Calculated properties

GGA-PBEsol gives an O_F center in ZnZrF6 (zinc fluorozirconate) (Fm-3m) (dopant: O, 16.7%) a net spin moment of the cell of 1 μB and a largest spin moment on one atom of 0.509 μB.

PBE+D3(BJ) gives a neutral Ti interstitial in 1T-TiS2 (P-3m1) (under +1.5% of biaxial strain in the (0001) plane, 27-atom cell) a density of states within about 0.4 eV of the Fermi level of 0.419 states/eV per atom.

optB86b-vdW predicts that a Sb_Te center (site 2 of 2) in ordered Cd0.4Zn0.6S0.6Te0.4 (R3m) (1-in-8 replacement) (remark: doubtful: the moment doesn't fit the electron count, so bands are partly filled on this k-mesh) has a net spin moment of the cell of 0.556 μB and a largest spin moment on one atom of 0.115 μB.

Measurements on bulk TiO2 (anatase, I41/amd) find a smallest direct gap of 3.98 eV (experiment quoted from earlier work). GGA-PBE gives the (100) surface of TiO2-II (Pbcn) (6.9 Å film) a calculated smallest direct gap of 2.507 eV.

HSE06@PBE gives 3C-carborundum(110) surface (F-43m) (10.8 Å slab, dangling bonds saturated with H) an ionization potential of 5.69 eV.

r²SCAN predicts that Ag5PS4ICl (Pm) has an energy of mixing from Ag5PS4I2 and Ag5PS4Cl2 in the Amm2 structure of -3.144 meV/atom.

GGA-PBEsol predicts that Zn substituting for Cu in LiBeIrCu (F-43m) (1 in 8) has a density of states within about 0.4 eV of the Fermi level of 0.250 states/eV per atom.

GGA-PBE gives a Ga_Cu center in Cu3Pt (Pm-3m) (1-in-24 replacement) a lattice constant a of 3.735 Å, a mean distance from the doped site to its 12 nearest neighbours of 2.659 Å and a change in volume per atom of 0.565 %.

AM05 predicts that Bi substituting for Si (next to 3 Ni and 6 Pd) in Pd3Ni3GeSi2 (P3) (1 in 6) (remark: doubtful: it includes the strain energy of another functional's geometry) has a substitution energy of 2.97 eV.

r²SCAN predicts that L12 Fe3Pt(111) surface (Pm-3m) (8.6 Å thick layer) has a density of states within about 0.2 eV of the Fermi level of 1.164 states/eV per atom, a spin polarisation near the Fermi level of -64.96 % and a largest spin moment on one atom of 3.187 μB.

r²SCAN predicts that Te substituting for Br in Au2BrI (Amm2) (1 in 8) (remark: doubtful: it includes the strain energy of another functional's geometry) has a substitution energy of 1.01 eV.

r2SCAN+rVV10 gives a nanosheet of C (carbon) (R-3m) (3L) a cleavage energy of 0.36 J/m2.

HSE gives a (110)-oriented surface of InTe (indium(II) telluride) (C2/m) (16.6 Å thick layer) an ionization potential of 5.44 eV.

Measurements on RuTe2 (Pa-3) find a volume of 21.75 Å³/atom (diffraction). GGA-PBEsol gives pyrite-type ruthenium ditelluride a volume of 21.8 Å³/atom.

GGA-PBEsol gives the (10-10) surface of CoNi (R-3m) (4.2 Å film) a work function of 4.78 eV.

GGA-PBEsol predicts that FeCoO2(110) surface (P4/mmm) (8.5 Å thick layer) (remark: not the ground state) has a magnetic moment of 1.74 μB/atom.